Simulation summary

At the PET-OMat-S (machine-learned potential) level, MnFeCoNi5 (Pmm2) shows a bulk modulus of 174 GPa.

At the PET-OMat-S (machine-learned potential) level, Fe2PtPdNi4 (Pmmm) shows a bulk modulus of 167 GPa.

At the MACE-MPA-0 (machine-learned potential) level, In3Li5O4 (C2/m) shows a bulk modulus of 31 GPa.

At the LDA level, Se (Pm-3m) shows a bulk modulus of 86 GPa. In the lab, Se (hexagonal, P3121) shows a bulk modulus of 9.1 GPa (298 K).

According to PET-OMat-S (machine-learned potential), RuNiCu2 (P4/mmm) has a bulk modulus of 166 GPa.

At the PET-OMat-S (machine-learned potential) level, HfTi2Ni2Si3 (Pm) shows a bulk modulus of 125 GPa.

At the PET-MAD-S 1.6 (machine-learned potential) level, SnSb7 (R-3) shows a bulk modulus of 37 GPa.

At the PBE+D4 level, CdSe (Fm-3m) (started as rocksalt) shows a bulk modulus of 67 GPa. Measurements on it find a bulk modulus of 74 GPa (6-coordinate, high-pressure phase).

At the PET-OMAD-S (machine-learned potential) level, WNbGe2Si2 (Amm2) shows a bulk modulus of 175 GPa.

At the PET-MAD-S 1.6 (machine-learned potential) level, wurtzite beryllium telluride shows a bulk modulus of 54 GPa. When BeTe (zinc blende (B3), F-43m) is measured, the bulk modulus is 66.8 GPa (powder, 300 K).

At the PBE level, HfZrO4 (P-4m2) shows a bulk modulus of 174 GPa.

According to MACE-MPA-0 (machine-learned potential), Sc2InGaS6 (R3) has a bulk modulus of 80 GPa.

According to PBEsol, beta-HgS (F-43m) has a bulk modulus of 61 GPa. In experiments on HgS (cinnabar, P3121), the bulk modulus is 19.4 GPa (diamond-anvil powder XRD).

According to PET-OMat-S (machine-learned potential), L12 NiAu3 has a bulk modulus of 147 GPa.

According to PBE, In6AlN7 (C2/m) has a bulk modulus of 164 GPa.

At the MACE-MPA-0 (machine-learned potential) level, La4Mn3CoSi4 (Pmm2) shows a bulk modulus of 45 GPa.

At the PBEsol level, zinc-blende GaSb (F-43m) shows a bulk modulus of 51 GPa. Experiment gives it a bulk modulus of 57 GPa.

At the SevenNet-l3i5 (machine-learned potential) level, niobium arsenide (NbAs) (I4_1md) (lattice fixed to that of NbP) shows a bulk modulus of 284 GPa. Experiment gives NbAs (tetragonal, I41md) a bulk modulus of 180 GPa (high-pressure XRD).

According to PET-MAD-S 1.6 (machine-learned potential), SnGe2C3 (Cm) has a bulk modulus of 163 GPa.

According to BLYP, BaTaO3 (Pm-3m) has a bulk modulus of 166 GPa.

According to MACE-MPA-0+D3(BJ) (machine-learned potential), ordered Ga0.8Al0.2Sb (I-4m2) has a bulk modulus of 56 GPa.

According to PET-MAD-S 1.6 (machine-learned potential), Ta2Nb2CN3 (Cm) has a bulk modulus of 275 GPa.

At the r2SCAN+rVV10 level, ordered CdS0.5Se0.5 (P4/mmm) shows a bulk modulus of 80 GPa.

At the PET-OMat-S (machine-learned potential) level, ordered AlAs0.5Sb0.5 (P-4m2) shows a bulk modulus of 57 GPa.